Computed values

Ni (nickel) by RPBE => volume 11.2 Å³ per atom; vs lab value: volume 10.94 Å³/atom (diffraction)
LiF (lithium fluoride), (110) facet, t_film = 7.2 Å by HSE06@PBE => calculated band gap 8.01 eV; vs lab value: bulk LiF (Fm-3m): band gap 13.7 eV (single crystal, direct)